Calculated properties

Compound, Space group, experiment, Functional, E_f [eV per atom]
TaVGe, P4/nmm, -, r²SCAN, -0.43
BiNiO3, P2_1/m, -, r2SCAN+U, -1.18
Cu6Au, R-3m, -, r²SCAN, 0.03
LaCu5Au7, Imm2, -, r²SCAN, -0.28
ErIrSn, P-62m, -, r²SCAN, -0.94
CdPtSbO6, P-31c, -, r²SCAN, -1.08
Rh3Pt12Zn, P4/mmm, -, r²SCAN, -0.11
TbYCr2O8, F222, -, r2SCAN+U, -2.80
Cs2SiTeSeS, C2/m, -, r2SCAN+rVV10, -1.13
NiScPa2S5, Cmc2_1, -, r²SCAN, -1.77
Ca5YZn6, Cmmm, -, r²SCAN, -0.26
Fe4Co, I4/mmm, -, r²SCAN, -0.11
AgCoPtO4, Imma, -, r2SCAN+U, -0.79
Mg2Ga4Ge, I4/mmm, -, r²SCAN, -0.10
LaPdSb2, P4/nmm, -, r2SCAN+rVV10, -0.99
K4YNp3O12, Im-3m, -, r²SCAN, -2.99
ErPt, Pnma, "formation enthalpy -237 kJ/mol (powder, direct synthesis calorimetry)", r²SCAN, -1.44
ScHf2Sb, Cmcm, -, r²SCAN, -0.60
Fr2AuI5, I4mm, -, r2SCAN+rVV10, -0.92
Na2Tl3AgCl6, C2/m, -, r2SCAN+rVV10, -1.40
Y3NiRh2, P4/mmm, -, r²SCAN, -0.68
Ta4Fe2C, Fd-3m, -, r²SCAN, -0.32
Ca2Pt4InSi3, P-4m2, -, r²SCAN, -0.93
Sr2LaSb2, P-3m1, -, r2SCAN+rVV10, -1.12